PBEsol gives a neutral Mn monovacancy (VMn) in dicalcium manganate (Cmce) (28-atom cell) (remark: not the ground state) a net spin magnetisation per cell of 5 Bohr magnetons and a largest on-site spin moment of 2.079 Bohr magnetons.

r²SCAN predicts that a (110)-oriented S5Sc6 surface (C2/m) (15.5 Å film) has a work function of 2.91 eV.

mBEEF predicts that a neutral Ge monovacancy (VGe) (next to 1 Ge and 3 Si) in CGe4Si9 (Cm) (28-atom cell) (remark: doubtful: a label or description may not fit the structure that was computed) has a D(E) averaged from about 0.4 eV below to about 0.4 eV above EF of 0.176 states/eV per atom.

LDA gives a (11-20)-oriented Hf2NZn surface (R-3m) (4.8 Å film) (remark: doubtful: it includes the strain energy of another functional's geometry) a surface energy σ of 2.56 J/m².

SCAN+rVV10 gives a (010)-oriented Au6RhZr2 surface (C2/m) (3.8 Å film) a D(E) averaged from about 0.2 eV below to about 0.2 eV above EF of 0.376 states/eV per atom.

PBEsol gives a Ge-for-Au substitution (GeAu) in gold(III) phosphate (C2/c) (1 in 6) a theoretical E_gap (HOMO-LUMO) of 0.154 eV.

LDA predicts that a Ge-for-Al substitution (GeAl) (next to 8 Ni) in Al4CuNi3 (Pmmm) (1 in 16) (remark: doubtful: it includes the strain energy of another functional's geometry) has a substitutional energy of 1.14 eV.

PBEsol gives a (001)-oriented BaIr2 surface (P4332) (5.0 Å film) a surface energy σ of 1.48 J/m².

rMS-RPBEl gives hexagonal tantalum diboride a D(E) averaged from about 0.4 eV below to about 0.4 eV above EF of 0.308 states/eV per atom.

r2SCAN+rVV10 predicts that MgO6Pb2Ru (C2/m) has a D(E) averaged from about 0.4 eV below to about 0.4 eV above EF of 0.229 states/eV per atom, a spin polarization near EF of 69.05 % and a largest on-site spin moment of 1.328 Bohr magnetons.

BLYP gives a (100)-oriented Cl2H2MgO surface (Pnma) (8.8 Å film) an electron affinity χ of 1.80 eV.

PBEsol predicts that the (100) surface of ScZrBi (P4/nmm) (10.6 Å film) has a surface energy σ of 1.36 J/m².

HSE06 gives a (11-20)-oriented C2MgSSc4 surface (P-6m2) (6.7 Å film) a work function of 2.82 eV.

WC predicts that a neutral Pt monovacancy (VPt) (next to 8 Pt and 4 W) in AgPt6W (P4/mmm) (32-atom cell, from the pure elements) (remark: doubtful: it includes the strain energy of another functional's geometry) has a ΔEf of 1.77 eV.

r2SCAN+SOC predicts that Ca3LaMg4 (P4/mmm) has a theoretical Eg of 0.00 eV.

AM05 predicts that a Cd-for-Ca substitution (CdCa) in Al5Ca2SnSr3 (P-6m2) (25% Cd) has a D(E) averaged from about 0.4 eV below to about 0.4 eV above EF of 0.460 states/eV per atom.

HSE06 predicts that a substitutional Be atom (BeAu) in body-centered cubic gold (1 in 32) has a D(E) averaged from about 0.4 eV below to about 0.4 eV above EF of 0.243 states/eV per atom.

PET-OMat-S (machine-learned potential) gives Hf2Se10VZr2 (C2/m) (remark: doubtful: it includes the strain energy of another functional's geometry) a formation enthalpy of -1.18 eV atom⁻¹.

PBEsol predicts that In6S12Se2Te (I4/m) has a formation enthalpy of -0.37 eV atom⁻¹.

HSE06 predicts that a (100)-oriented Hg2S5Zn3 surface (Imm2) (7.8 Å film) has an E_vac − E_VBM of 6.53 eV.

HSE06 gives Br6Hg2NaRb (R-3) a theoretical Eg of 3.23 eV.

r2SCAN+D3(BJ) gives an atomically thin sheet of C3NH5Br (P-1) (1 layer) a cleavage energy of 0.29 J/m².

MACE-MPA-0 (machine-learned potential) gives Cd4Mg2S4SeTe (Cm) a transverse wave speed cT in a polycrystalline solid of 1.852 km s⁻¹ and a ΘD (elastic) of 205.5 K.

r2SCAN+D3(BJ) predicts that a Cl-for-Se substitution (ClSe) in S2Sb2Se (R3m) (1 in 7) has a theoretical largest energy gap near the Fermi level of 0.748 eV and a theoretical E_gap (HOMO-LUMO) of 0.000 eV. When S2Sb2Se (alloy, Pnma) is measured, the band gap is 1.42 eV (film, optical transmission).

r2SCAN+SOC predicts that a Cd-for-In substitution (CdIn) (8-fold site) in In4Y3 (R-3) (1 in 16) has a D(E) averaged from about 0.4 eV below to about 0.4 eV above EF of 0.593 states/eV per atom.

HSE06 predicts that a (001)-oriented GeSi5 surface (P2/c) (12.3 Å film, hydrogen-capped) has a theoretical Eg of 1.72 eV.

r²SCAN predicts that a (110)-oriented AgGaInLa surface (F-43m) (5.0 Å film) has an E_vac − E_VBM of 3.39 eV.

HSE06+D3 predicts that an atomically thin sheet of cadmium(II) bromide (R-3m) (2 layers) has an electron effective mass m* of 0.32 mₑ.

r²SCAN predicts that a (100)-oriented Ga2Sc3Zn7 surface (C2/m) (8.5 Å film) has a mean nearest-neighbour distance of 2.602 Å, a film thickness (nucleus to nucleus) of 6.912 Å and a smallest interatomic separation of 2.424 Å.

PBEsol gives a (100)-oriented As2Fe4Sc surface (P42/mnm) (10.4 Å film) a D(E) averaged from about 0.2 eV below to about 0.2 eV above EF of 0.982 states/eV per atom, a spin polarization near EF of 14.30 % and a largest on-site spin moment of 2.419 Bohr magnetons.

r²SCAN predicts that GaPtSc (P-6m2) has a D(E) averaged from about 0.4 eV below to about 0.4 eV above EF of 0.541 states/eV per atom.

PBEsol+DMFT predicts that Co2CsP2 (I4/mmm) has a largest local d moment surviving at long times in the paramagnet of 0.123 Bohr magnetons, a maximum short-time (τ = 0) d-shell moment of 1.397 Bohr magnetons and a quasi-particle mass in units of the bare band mass of 1.248.